Relaxed structures from a DFT study of interstitial Ti in Y2O3 (Ia-3)

They can include metastable forms and reference structures, such as a clean host or a free molecule. Learned potentials proposed many of the starting structures, and made any amorphous part.

A periodic cell (O48TiY32, charge +4), relaxed in r2SCAN:
81
Lattice="0 0 -10.6087 0 10.6087 0 10.6087 0 0" pbc="T T T"
O 3.818 1.391 -9.587
O 6.779 3.963 -9.638
O 1.518 6.67 -9.545
O 4.187 9.11 -9.276
O 8.79 9.154 -9.32
O 9.544 1.505 -9.243
O 1.065 3.792 -9.221
O 3.943 4.307 -9.156
O 6.609 7.137 -9.165
O 1.346 9.628 -9.152
O 6.652 1.124 -9.123
O 9.167 6.593 -8.793
Y 5.252 2.679 -8.323
Y 0.282 7.965 -8.237
Y 2.988 0.046 -7.99
Y 7.696 5.027 -7.976
Ti 7.966 7.951 -7.963
Y 8.236 0.266 -7.95
Y 2.335 5.247 -7.937
Y 5.042 7.936 -7.689
Y 0.071 2.613 -7.604
O 6.764 9.308 -7.134
O 1.38 0.986 -6.771
O 9.28 4.168 -6.803
O 3.978 6.273 -6.775
O 9.323 8.763 -6.762
O 4.257 1.501 -6.706
O 6.388 3.787 -6.684
O 1.139 6.792 -6.651
O 7.142 6.747 -6.606
O 3.804 9.23 -6.383
O 9.153 1.33 -6.289
O 1.505 3.902 -6.341
Y 5.245 0.024 -5.305
Y 2.655 2.298 -5.303
Y 7.993 2.971 -5.257
Y 5.31 5.229 -5.281
Y 0.025 5.284 -5.296
Y 2.693 7.592 -5.251
Y 0.041 0.003 -5.242
Y 7.951 8.221 -5.038
O 6.774 1.364 -4.319
O 3.848 3.917 -4.29
O 1.514 9.21 -4.255
O 9.127 6.637 -4.18
O 6.289 9.137 -3.973
O 1.031 1.461 -3.929
O 9.59 3.803 -3.914
O 4.322 6.758 -3.942
O 3.932 1.016 -3.844
O 6.71 4.242 -3.805
O 1.407 6.328 -3.816
O 9.246 9.53 -3.802
Y 5.306 2.638 -3.009
Y 0.062 7.925 -2.984
Y 2.313 0.002 -2.651
Y 7.606 0.054 -2.691
Y 3.011 5.29 -2.667
Y 8.326 5.237 -2.627
Y 0.017 2.654 -2.309
Y 5.261 7.976 -2.333
O 9.223 1.049 -1.513
O 1.39 4.276 -1.474
O 6.687 6.37 -1.515
O 3.917 9.573 -1.502
O 6.341 1.489 -1.404
O 4.292 3.831 -1.389
O 1.001 9.143 -1.376
O 9.642 6.763 -1.345
O 3.809 6.692 -1.062
O 6.805 9.264 -1.138
O 1.475 1.375 -1.028
O 9.159 3.928 -0.998
Y 7.981 7.68 -0.28
Y 7.938 2.321 -0.061
Y 5.282 5.288 -0.077
Y 2.63 8.309 -0.067
Y 5.299 0.009 -0.022
Y 0.014 0.063 -0.037
Y 2.669 2.995 -0.015
Y 0.077 5.268 -0.013
